Simulation summary

Ni₅Fe₂Cu₃ (space group P4/mmm) / PBEsol (remark: doubtful: it includes the strain energy of another functional's geometry) / ΔE_f 0.1 eV/atom
Cu2NiSn (space group Amm2) / PBEsol / ΔE_f -0.1 eV/atom; vs measured: Cu2NiSn (alloy, Fm-3m): formation enthalpy = -56.39 kJ/mol, or -0.1461 eV/atom (298 K, tin solution drop calorimetry)
NbHfSiGe (space group Pmm2) / PBEsol / ΔE_f -0.4 eV/atom
Sc2GaAl2Sb5 (space group Cc) / PET-OMat-S+D3(BJ) (machine-learned potential) / ΔE_f -0.1 eV/atom